Crystal; Symmetry; Case; observed; Theory; Remark; Computed band gap [eV]
boron arsenide; P-6m2; freestanding sheet, 4 layers thick; bulk BAs (zincblende, F-43m): band gap 1.82 eV; r2SCAN meta-GGA; -; 0.72
rubidium calcium chloride; Pm-3m; -; -; RPBE; -; 5.64
SnGe2Si9; Cm; -; -; r2SCAN meta-GGA; -; 0.50
MgPbO2; P4mm; freestanding sheet, 1-layer; -; HSE06@PBE; -; 3.81
(11-20) 3R-copper indium oxide surface; -; 9.9 Å thick layer; -; r²SCANh; -; 1.22
Ag4Ga4S6TeSe; P1; -; -; HSE06@PBE; -; 1.68
(11-20) CdHgSSe surface; R3m; 8.4 Å thick layer; -; HSEsol; -; 1.89
Al6As2PSb3; P31m; -; -; HSE06@PBE; -; 0.86
Mg3ZnTe2Se2; Cmmm; -; -; HSEsol; -; 0.40
RuCo; R-3m; (11-20) surface, 5.2 Å film; -; DFT (PBEsol); not the ground state; 0.00
TiGeSi2N4O2; P1; -; -; HSEsol; -; 4.01
(110) CsCl-type HfRu surface; -; 11.4 Å thick layer; -; DFT (PBEsol); -; 0.00
cassiterite (tin dioxide); -; (110)-oriented surface, 6.8 Å thick layer; SnO2 (P42/mnm): band gap 3.7 eV (n-type); HSE06@PBE; -; 2.64
monoclinic KO3Cl; -; -; band gap 8.0 eV (reflection and photoemission yield spectra); HSE06@PBE; -; 7.21
Pb3Se2Te; Immm; (001) surface, 19.8 Å film; -; r2SCAN meta-GGA; -; 0.56
(001) potassium chloride surface; -; 15.6 Å thick layer; bulk KCl (rock salt, Fm-3m): band gap 8.7 eV (mostly low-temperature values); PBE0@PBE; -; 7.05
wurtzite BP; P63mc; (11-20) surface, 9.5 Å film; bulk BP (zinc blende, F-43m): band gap 2.0 eV; r2SCAN meta-GGA; -; 1.41
GaAl5As6; Pm; -; -; HSE06@PBE; -; 2.07
(100) AgIn surface; C2/m; 12.2 Å thick layer; -; r2SCAN meta-GGA; -; 0.00
(0001) Na3As-type rubidium antimonide surface; -; 5.6 Å thick layer; Rb3Sb (cubic): band gap 1.0 eV (p-type photocathode); HSE06@PBE; -; 0.77
Ta2O5; Cmmm; (010) surface, 13.0 Å film; Ta2O5 (phase not stated): band gap 4.0 eV (n-type); HSE06@PBE; -; 2.79
Ge3Si; P3m1; -; -; revPBE; doubtful: so small a gap may close between the k-points; 0.06
(100) SrLaBi surface; I4/mmm; 9.8 Å thick layer; -; r2SCAN meta-GGA; -; 0.00
NbRh; -; (110) surface slab, ~8 Å thick, outermost Rh replaced by Cu; -; DFT-LDA; -; 0.00